Computed values

orthorhombic PtTiSi [Pnma] was studied in LDA, where its calculated energy gap equals 0.00 eV. Within GW (G0W0@PBEsol), hexagonal AlBN₂ [P6̄m2] (under an applied pressure of 4 GPa) is found to have a calculated energy gap of 3.34 eV. monoclinic NbTa₃Hf₂C₆ [Pm] (under biaxial strain of -3% in the (001) plane, other dimensions fixed) was studied in PBEsol, where its calculated energy gap equals 0.00 eV. Within PBE0, tetragonal WZrO₅ [I4mm] (using the TiWO₅ cell parameters) is found to have a calculated energy gap of 3.71 eV. tetragonal Bi₂MnSr [I4̄m2] (+2.25% strain along [110], no Poisson relaxation) was studied in B3LYP (remark: doubtful: the step to a band edge, which was taken from another method's bands, may not hold here), where its calculated energy gap equals 1.04 eV. Ti5C2N3 [C2/m] (+0.5% biaxial strain in the (001) plane) was studied in PBEsol, where its calculated energy gap equals 0.00 eV. zinc-blende BP [F-43m] was studied in GW (G0W0@PBEsol), where its calculated energy gap equals 1.90 eV. Experiment gives it a band gap of 2.1 eV. Within GW (G0W0@PBE), CsCl-type TlBr is found to have a calculated energy gap of 3.12 eV. When it is measured, the band gap is 2.68 eV (CsCl type, indirect). Within RPBE, trigonal Hg₄Cd₄Te₇Se [P3m1] is found to have a calculated energy gap of 0.20 eV. In2Ga2Se3Te [P3m1] was studied in PBE+D3(BJ) (remark: doubtful: the gap is so narrow that the bands may be crossed or inverted), where its calculated energy gap equals 0.11 eV. cubic double perovskite TaYBa₂O₆ (uniaxially strained by -2% along [110]) was studied in HSE06@PBE, where its calculated energy gap equals 5.05 eV. As measured, unstrained TaYBa2O6 (Fm-3m) has a band gap of 4.6 eV (powder, diffuse reflectance). hexagonal Mo₃TiN₄ [P6̄m2] ((0001) biaxial strain, ε = +1.5%) was studied in PBEsol, where its calculated energy gap equals 0.00 eV. Pt2Cu3Al3 [P-6m2] was studied in LDA, where its calculated energy gap equals 0.00 eV. hexagonal VCrS₄ [P6̄m2] (under +2.25% shear between [112̄0] and [0001]) was studied in PBE+D3(BJ), where its calculated energy gap equals 0.00 eV. Ca3Hg2 [P4/mbm] (on the lattice of Sr3Hg2) was studied in r2SCAN, where its calculated energy gap equals 0.00 eV. Within GFN1-xTB (tight binding), rhombohedral GeSi₉ [R3m] ((0001) biaxial strain, ε = -3%) is found to have a calculated energy gap of 0.19 eV. tetragonal AlTlSSe [P4/mmm] was studied in PBE, where its calculated energy gap equals 0.00 eV. Within HSE06, rhombohedral AlInN₂ [R3̄m] is found to have a calculated energy gap of 3.12 eV. When Al0.5In0.5N (alloy, wurtzite, P63mc) is measured, the optical gap is 2.56 eV (film, sputtered on sapphire, degenerate n-type 10^20-10^21 cm-3, Burstein-Moss shifted). cubic perovskite PbSnO3 [Pm-3m] was studied in SCAN, where its calculated energy gap equals 2.15 eV. As measured, PbSnO3 (Fd-3m) has a band gap of 2.8 eV (powder, UV-vis diffuse reflectance). Within r2SCAN, cubic Hf₄Hg₃SnO₁₂ [Im3̄] is found to have a calculated energy gap of 2.41 eV. Within GFN1-xTB (tight binding), monoclinic MoW₃TeSe₇ [Pm] (remark: doubtful: it relaxed to a cell whose proportions differ from the given one's by over 8%) is found to have a calculated energy gap of 0.00 eV. Within HSE06@PBE, orthorhombic Zn₂Mg₂TeSe₃ [Fmm2] ((001) biaxial strain, ε = +1.5%) is found to have a calculated energy gap of 2.30 eV. Within PBEsol, orthorhombic RbK₃SeTe₄ [Imm2] ((001) biaxial strain, ε = -1.5%) is found to have a calculated energy gap of 0.87 eV. monoclinic NiFeCl₄ [C2/m] (uniaxially strained by +0.8% along [010]) was studied in rev-vdW-DF2, where its calculated energy gap equals 0.00 eV. Within GW (G0W0@PBE), MgZnO2 [P3m1] (+3.6% uniaxial strain along [0001]) is found to have a calculated energy gap of 3.28 eV. When Mg0.5Zn0.5O (alloy) is measured, the band gap is 4.5 eV (film). Within optB88-vdW, ilmenite CdSnO3 [R-3] (on the lattice of CaSnO3) is found to have a calculated energy gap of 1.07 eV. Experimentally, unstrained CdSnO3 (ilmenite, R-3) has a band gap of 3.07 eV. orthorhombic CuCa₂O₃ [Immm] (under +3.6% shear between [001] and [100]) was studied in PBEsol+D3, where its calculated energy gap equals 0.00 eV. In the lab, unstrained CuCa2O3 (Immm) shows a band gap of 1.7 eV (electron spectroscopy). Sn4Se5S3 [Cm] (+4.5% uniaxial strain along [001], other dimensions held) was studied in HSE06@PBE, where its calculated energy gap equals 1.31 eV. Within SCAN, zinc-blende AlAs [F-43m] (+2.4% uniaxial strain along [001]) is found to have a calculated energy gap of 1.65 eV. When unstrained AlAs (F-43m) is measured, the band gap is 2.23 eV (4 K). orthorhombic Ga₂SrSe₄ [Cccm] ((010) biaxial strain, ε = +2.4%) was studied in GLLB-SC, where its calculated energy gap equals 3.14 eV. Within optB88-vdW, trigonal Pt₂Pd₃Ge₂Sn₃ [P3m1] (under an applied pressure of 6 GPa) is found to have a calculated energy gap of 0.00 eV. Within PBEsol, orthorhombic SnSiO₄ [Cmmm] (uniaxially strained by +1% along [001]) is found to have a calculated energy gap of 2.10 eV.